{"compound": "CdF₂I₂K₂", "space_group": "I4/mmm, No. 139", "method": "r2SCAN+rVV10", "total (electronic + ionic) dielectric constant": 7.4}
{"compound": "HMoO₆V", "space_group": "P1, No. 1", "method": "an optimally tuned hybrid with spin-orbit coupling", "calculated E_gap [eV]": 3.27}
{"compound": "CrCl2", "space_group": "Pnnm", "method": "r2SCANh", "Eg (r2SCANh) [eV]": 2.68, "minimum direct gap minus fundamental gap from r2SCANh [eV]": 0.03}
{"compound": "CMgSr", "space_group": "Pnma, No. 62", "method": "r2SCAN+rVV10", "net magnetization [μB/atom]": 0.00}
{"compound": "F₆HfNa₂", "space_group": "P3̄1m, No. 162", "system": "gap: HSE06, wavelength: 589, thickness: 500", "method": "an independent-particle absorption spectrum (r2SCAN, shifted to HSE06's gap)", "calculated absorption onset offset E_onset − Eg [eV]": 0.10, "polarization-dependent absorption edge shift [eV]": 0.16}
{"compound": "delafossite AgRhO2", "space_group": "R-3m", "measured": "optical gap 1.7 eV (the onset of absorption, at an unstated temperature, by diffuse reflectance, on a powder in KBr)", "method": "HSE06", "calculated E_gap [eV]": 2.11}
{"compound": "Ni₃O₆Pb", "space_group": "R3, No. 146", "method": "r2SCAN+U", "mean atomic volume [Å³ per atom]": 10.4}
{"compound": "B₄C₆Li₅", "space_group": "C2/m, No. 12", "method": "r2SCAN+rVV10, from the Fermi surface", "mean intraband plasma frequency [eV]": 3.36}
{"compound": "BaCoRuP2", "space_group": "I-4m2", "method": "r2SCAN+rVV10", "calculated E_gap [eV]": 0.00}
{"compound": "MgRhSb", "space_group": "F4̄3m, No. 216", "method": "anisotropic Eliashberg theory in PBEsol", "anisotropic Eliashberg Tc [K]": 0.7}
{"compound": "InS", "space_group": "Pnnm", "measured": "volume 23.29 Å³/atom (diffraction)", "method": "PBE", "mean atomic volume [Å³ per atom]": 26.1}
{"compound": "BrClPd", "space_group": "P2₁, No. 4", "method": "HSE06", "calculated direct band gap [eV]": 2.14}